Calculated properties

* intermetallic Rh8Co (001) (I4/mmm), thickness t = 7.5 Å: GGA-PBEsol (remark: not the ground state) total magnetic moment per atom 0.33 μB/atom
* Ba3SiGe2O9 (R-3m): evGW@r2SCAN calculated band gap 4.66 eV
* ScCo2Sn (P4/mmm): GGA-PBEsol DOS within ~0.4 eV of E_F 0.599 states/eV per atom, spin polarisation in the vicinity of the Fermi level 11.39 %, Hill shear modulus 66.16 GPa, Hill Young's modulus E_H 172.7 GPa, stiffness matrix element C11 233.4 GPa, stiffness matrix element C12 85.11 GPa
* YSeO3F (P21/c), S(Se) center, site fraction 1/4: SevenNet-l3i5 (machine-learned potential) substitutional energy -0.87 eV
* intermetallic Mg5HfAu6 (C2/m): GGA-PBEsol DOS within ~0.4 eV of E_F 0.365 states/eV per atom, Hill shear modulus 36.35 GPa, Hill Young's modulus E_H 96.98 GPa, ν_H 0.334, longitudinal sound velocity v_l (polycrystalline) 3.551 km/s, transverse sound velocity v_t of the polycrystalline aggregate 1.774 km/s
* TaCoNiAl (F-43m): HSE DOS within ~0.2 eV of E_F 0.731 states/eV per atom, average Fermi velocity 3.092 10⁵ m/s
* rhombohedral NdOF (11-20) (R-3m), thickness t = 5.9 Å: GGA-PBEsol mean nearest-neighbour distance 2.313 Å, film thickness t from the outermost nuclear positions 4.012 Å, minimum nearest-neighbour distance 2.232 Å
* Nb2V2B3 (C2/m): PET-OMAD-S (machine-learned potential) V/N 12.2 Å³ per atom
* yttrium zirconium indium oxide (Y2ZrInO) (P4/mmm), v(Y)^{0} center, pure-element reservoirs, 30-atom supercell: PET-OMat-S (machine-learned potential) formation energy 1.37 eV
* Cd2Hg2Mg3Zn3Se10 (Pm): GGA-PBEsol electron effective mass m* 0.06 m_e
* scandium platinum carbide (Sc3PtC) (Imma), v(Sc)^{0} center (13-fold site), pure-element reservoirs, 30-atom supercell: GGA-PBEsol (remark: doubtful: a label or description may not fit the structure that was computed) formation energy 3.56 eV
* LaMnSbO6 (P312), (11-20) surface, 5.1 Å film: HSE ionization potential (IP) 7.71 eV
* CdZn6Se3Te4 (R3m), v(Te)^{0} center (site 4 of 4), pure-element reservoirs, 42-atom supercell: DFT-LDA (remark: doubtful: it includes the strain energy of another functional's geometry) formation energy 3.35 eV
* Cu3SbSe4 (I-42m), Re(Cu) center (site 2 of 2), site fraction 1/12: MS-PBEl DOS within ~0.4 eV of E_F 0.403 states/eV per atom
* indium bismuth telluride (In3BiTe) (P21/m), (010) surface plane, thickness t = 7.1 Å: HSE (remark: doubtful) vacuum work function 3.79 eV
* γ-TeO2: HSE calculated widest band gap in the vicinity of the Fermi level 4.239 eV, calculated HOMO-LUMO gap 4.239 eV; vs experimental value: TeO2 (P41212): band gap 3.58 eV (powder, 295 K, diffuse reflectance)